We ran DFT-r2SCAN on orthorhombic CsCuBF6 in Cmcm and found that its volume is 16.5 Å^3/atom. When tetragonal MoW2O6 in P42/mnm (element: W) is calculated with PBEsol+U+V (U and V by linear response), the highest PBEsol+U+V on-site magnetic moment is 1.72 μB. We ran r²SCAN+U on orthorhombic TiCuCsF7 in Cmcm and found that its calculated band gap is 1.45 eV. We ran DFT-PBE on tetragonal MgSc2Si2 in P4/mbm and found that its mass density is 3.03 g/cm3, its ΔE vs. competing phases is -1 meV atom⁻¹, its cohesive energy per atom is 4.44 eV per atom and its electronic DOS g(E_F) is 0.36 per eV per atom. When monoclinic CuSrGe2O6 in C2/c is calculated with r²SCAN+rVV10, the largest atomic magnetic moment is 0.70 μB, the μ_0M_s is 0.00 T and the energy of the lowest non-ferromagnetic order relative to the ferromagnetic state is -7 meV per magnetic atom. When monoclinic Ge5Sb2Te5 in Cm is calculated with r²SCAN+D4, the mass density is 6.07 g/cm3. When hexagonal Mn3Li3GeAs2 in P-62m is calculated with DFT-r2SCAN, the mass density is 4.74 g/cm3, the cohesive energy per atom is 3.07 eV per atom and the electronic DOS g(E_F) is 0.19 per eV per atom. We ran DFT-PBEsol on tetragonal Co4YB4 in P42/nmc and found that its calculated band gap is 0.00 eV. We ran DFT-r2SCAN on tetragonal ZnNaN in I4/mmm and found that its mass density is 3.33 g/cm3 and its cohesive energy per atom is 2.57 eV per atom. We ran DFT-r2SCAN on rhombohedral Ni3Mg2O5 in R-3m and found that its shear modulus μ is 114.8 GPa and its modulus of elasticity is 288 GPa. When Ca4Mn2As2Te3 in P-3m1 is calculated with DFT-r2SCAN, the mass density is 4.43 g/cm3, the ΔE vs. competing phases is 20 meV atom⁻¹ and the cohesive energy per atom is 3.93 eV per atom. We ran DFT-r2SCAN on orthorhombic CdBr2 in Pnnm and found that its formation energy is -1.02 eV per atom. In the lab, CdBr2 (R-3m) shows a formation enthalpy of -314 kJ/mol (298 K). We ran DFT-PBE on hexagonal Ir3TmB4 in P63/m and found that its mass density is 14.53 g/cm3, its ΔE vs. competing phases is 8 meV atom⁻¹ and its electronic DOS g(E_F) is 0.11 per eV per atom. When zinc-blende MgSe in F-43m is calculated with HSE06+D3, the net magnetization is 0.00 Bohr magnetons per atom. We ran DFT-r2SCAN on MnCoB in P4/mbm and found that its volume is 9.4 Å^3/atom. When rhombohedral ScCd2AgTe4 in R3m is calculated with DFT-HSE06, the calculated direct gap E_g^dir is 1.58 eV. When trigonal Al2ZnNi3 in P-3m1 is calculated with DFT-PBE, the B_0 is 155 GPa. We ran DD-r²SCANH with spin-orbit coupling on cubic KCs2SbBr6 in Fm-3m and found that its smallest vertical gap relative to the band gap E_g, both from DD-r2SCANH is 0.00 eV. We ran DFT-r2SCAN on tetragonal Zn5Mg4Gd10 in I4/m and found that its formation energy is -0.15 eV per atom. We ran DFT-r2SCAN on MoSi2-type Al2Os and found that its B_0 is 206 GPa. We ran DFT-PBE on tetragonal MnNa2CsS4 in I-42m and found that its volume is 28.4 Å^3/atom. We ran DFT-PBE on orthorhombic Fe2Ti4As3 in Amm2 and found that its formation energy is -0.72 eV per atom. When B2 AuMg in Pm-3m is calculated with DFT-PBE, the volume is 18.1 Å^3/atom. In experiments on AuMg (Pm-3m), the volume is 17.48 Å³/atom (diffraction). We ran DFT-r2SCAN on rhombohedral Ta3HfGdC5 in R3m and found that its mass density is 12.76 g/cm3, its ΔE vs. competing phases is -9 meV atom⁻¹, its cohesive energy per atom is 7.97 eV per atom and its electronic DOS g(E_F) is 0.21 per eV per atom. When monoclinic ordered Cd0.5Zn0.5I2 in Pm is calculated with r²SCAN+rVV10, the net magnetization is 0.00 Bohr magnetons per atom. When monoclinic Fe2BiLaO6 in Cm is calculated with a study of an altermagnet's splitting in HSE06 (with r²SCAN's k-mesh correction) (remark: from a coarse k-mesh), the mean altermagnetic spin-splitting energy calculated with the HSE06 hybrid functional is 0.075 eV. When monoclinic InTlBrCl in P21/m is calculated with r²SCAN+rVV10, the formation energy is -0.97 eV per atom. When Tl2LuYO4 in P3m1 is calculated with DFT-r2SCAN, the calculated direct gap E_g^dir is 2.16 eV and the calculated band gap with SOC is 2.02 eV. When double perovskite Cs2AgAsCl6 in Fm-3m is calculated with DFT-r2SCAN, the calculated band gap is 1.50 eV. We ran DFT-PBE on Tl2AlF5 in Cmcm and found that its formation energy is -2.69 eV per atom. When cubic perovskite MgKBr3 is calculated with DFT-HSE06, the volume is 30.1 Å^3/atom. We ran r²SCANh on tetragonal ordered Ga0.8Al0.2N in I-4 and found that its calculated direct gap E_g^dir is 3.45 eV, its mass density is 5.63 g/cm3 and its ΔE vs. competing phases is 11 meV atom⁻¹. As measured, Ga0.8Al0.2N (alloy, P63mc) has a band gap of 3.81 eV (film, photoluminescence peak).